Calculated properties

Formula	Symmetry	System	Method	Theoretical band gap [eV]	experiment
MgLu2HfO6	R-3, No. 148	-	DD-RSH-CAM	7.26	-
PbCd3Se2Te2	Amm2, No. 38	-	GW (G0W0@HSE06)	1.88	-
3R-NbS2	R3m	-	r2SCAN+D3(BJ)	0.00	NbS2 (P63/mmc): band gap = 0 eV (a metal, no gap)
K2HfTeO6	Fm-3m	-1.2% uniaxial strain along [001]	GGA-PBEsol	2.49	-
NaBe4Sb3	R-3m, No. 166	-	r2SCAN+rVV10	0.00	-
TlNa2CuO2	I4mm, No. 107	-	DFT-LDA	0.18	-
SrYAgTe3	Cmcm, No. 63	at the lattice parameters of BaYAgTe3	HSE12s+SOC	1.27	-
MgCdSSe	P3m1, No. 156	+1% isotropic strain within the (0001) plane	GGA-PBEsol	1.27	-
In4Ga3AlSb8	P-4m2, No. 115	-	evGW@r2SCAN	0.69	-
ZrMoN2	P-6, No. 174	-	HSE	0.00	-
Y2IrSi	Amm2, No. 38	under uniaxial strain of +1% in the [001] direction	HSE	0.00	-
SrCu2Zn	R-3m	-	HSE03+SOC	0.00	-